First-principles data

Crystal; Symmetry; Case; Functional; Volume [Å³ per atom]; experiment
ordered AlAs0.875Sb0.125; Pm, #6; under biaxial strain of -1% in the (001) plane; GGA-PBEsol; 23.4; -
ZrPb2O6; C222; at 1.5 GPa; r²SCAN+SOC; 24.8; -
VCoSi; Pnma; -1.5% biaxial strain in the (001) plane; PET-OMAD-S (machine-learned potential); 11.4; unstrained VCoSi (Pnma): volume = 12.23 Å³/atom (293 K, diffraction)
ordered Ta0.5Nb0.5Co3; P4/mmm, #123; at 12 GPa; PET-OMAD-S (machine-learned potential); 11.0; -
hcp Pb; -; -; LDA; 28.9; volume = 29.31 Å³/atom (diffraction)
ZrMoN2; P-6m2; -; r²SCAN; 12.8; -
wurtzite BeTe; P63mc; -; RPBE; 23.3; -
TiTaW2Co12; Amm2, #38; under biaxial strain of -0.75% in the (001) plane; EAM (force field); 12.3; -
NiSnNb2O8; C2/m; +0.5% biaxial strain in the (001) plane; GGA-PBE; 14.1; -
HfWVC2; R3m; -; PET-OMat-S (machine-learned potential); 12.1; -
TaCrSiC; P-3m1, #164; at 15 GPa; r²SCAN; 11.5; -
YSc2BN4; I4/mmm, #139; -; GGA-PBEsol; 11.3; -
defect chalcopyrite ZnAl2Se4; -; uniaxially strained by -3% along [001]; GGA-PBE; 24.6; unstrained ZnAl2Se4 (I-4): volume = 23.58 Å³/atom (diffraction)
W2CoNiSi2; R-3m, #166; -; GGA-PBEsol; 14.6; -
monoclinic ZrO2; P21/c; -2.25% biaxial strain in the (010) plane; PET-OMat-S (machine-learned potential); 11.7; unstrained ZrO2 (P21/c): volume = 11.74 Å³/atom (diffraction)
NbSiC2; P63mc; at 16 GPa; rVV10; 11.7; -
LiAlO2; P4_12_12, #92; under biaxial strain of -1.6% in the (001) plane; rigid-ion Morse (force field); 9.9; unstrained LiAlO2 (P41212): volume = 10.52 Å³/atom (diffraction)
gamma-TiAl; P4/mmm; -; r²SCAN; 16.1; -
Al4NPAs2; R3m, #160; -; GGA-PBEsol; 18.9; -
HfTaSi2; Pmmn, #59; -; MACE-MPA-0 (machine-learned potential); 16.6; -
Au4InSn; C2, #5; under biaxial strain of +1.6% in the (001) plane; GGA-PBEsol; 19.4; -
ordered Hg0.5Zn0.5Te; P-4m2, #115; -; PET-OMat-S (machine-learned potential); 33.1; -
InGaPSb; Pm; -; GGA-PBEsol; 26.8; -
wurtzite CdS; -; -; GGA-PBEsol; 24.8; volume = 25.12 Å³/atom (diffraction)
MgZn2O3; Cm, #8; under biaxial strain of +1.2% in the (100) plane; GGA-PBEsol; 12.0; -
LuRhCo; Imma, #74; -; PET-OMat-S (machine-learned potential); 16.0; -
B3AlP2As2; Cm; -; vdW-DF-C09; 15.0; -
antifluorite Rb2Se; Fm-3m, #225; at 4 GPa; CHGNet 0.3.0 (machine-learned potential); 37.6; Rb2Se (Fm-3m) at ambient pressure: volume = 42.97 Å³/atom (diffraction)
Cd2SeTe; P-6m2; at 1.5 GPa; GGA-PBEsol; 24.3; -
ordered W0.5Mo0.5Te2; P-6m2, #187; under biaxial strain of -1.6% in the (0001) plane; rev-vdW-DF2; 25.0; -
KYS2; R-3m, #166; -; GGA-PBE; 26.1; volume = 25.54 Å³/atom (293 K, diffraction)
IrAuRuAl; Pmmm; at 9 GPa; GGA-PBEsol; 13.9; -